Computed values

With DFT (r2SCAN), we obtain for monoclinic K<sub>3</sub>Rh<sub>2</sub>IrO<sub>6</sub> in C2/m an atomic volume of 12.7 A^3/atom.

Calculations on rhombohedral CaMgAg<sub>2</sub>Au<sub>4</sub> in R-3m with DFT (r2SCAN) yield an atomic volume of 18.9 A^3/atom.

Calculations on tetragonal CaCoRhP<sub>2</sub> in I-4m2 with DFT (r2SCAN) yield an atomic volume of 15.0 A^3/atom.

With r²SCAN+rVV10, we obtain for monoclinic Sr<sub>3</sub>Ce<sub>2</sub>HfP<sub>6</sub> in C2/m an atomic volume of 25.1 A^3/atom.

Calculations on orthorhombic Ta<sub>5</sub>W<sub>6</sub>Mo in Immm with DFT (r2SCAN) yield an atomic volume of 16.6 A^3/atom.

With DFT (r2SCAN), we obtain for tetragonal CsKNp<sub>2</sub>O<sub>7</sub> in P4/mmm an atomic volume of 17.5 A^3/atom.

Calculations on rhombohedral MnSc<sub>3</sub>S<sub>6</sub> in R3 with DFT (r2SCAN) yield an atomic volume of 20.4 A^3/atom.

Calculations on TiIrO4 in Pc with DFT (r2SCAN) yield an atomic volume of 10.6 A^3/atom.

With DFT (r2SCAN), we obtain for tetragonal Y<sub>2</sub>IrCu<sub>3</sub>Ga<sub>4</sub> in P-4m2 an atomic volume of 16.9 A^3/atom.

With DFT (r2SCAN), we obtain for monoclinic Na<sub>3</sub>MgIr<sub>2</sub>O<sub>6</sub> in C2/m an atomic volume of 10.7 A^3/atom.

With r²SCAN+U, we obtain for trigonal RbNaUCl<sub>6</sub> in P-31c an atomic volume of 34.5 A^3/atom.

With r²SCAN+rVV10, we obtain for monoclinic CuTe<sub>2</sub>I in P2<sub>1</sub>/c an atomic volume of 31.4 A^3/atom. Experiment gives CuTe2I (P21/c) a volume of 30.99 Å³/atom (diffraction).

With DFT (r2SCAN), we obtain for tetragonal ScHfAs<sub>2</sub> in I4<sub>1</sub>/amd an atomic volume of 20.0 A^3/atom.

Calculations on trigonal CsLaGeI<sub>6</sub> in P312 with r²SCAN+rVV10 yield an atomic volume of 49.0 A^3/atom.

Calculations on orthorhombic NaCu<sub>2</sub>O<sub>2</sub> in Pnma with DFT (r2SCAN) yield an atomic volume of 11.8 A^3/atom.

With DFT (r2SCAN), we obtain for orthorhombic Ca<sub>2</sub>ScGaS<sub>5</sub> in Cmc2<sub>1</sub> an atomic volume of 21.1 A^3/atom.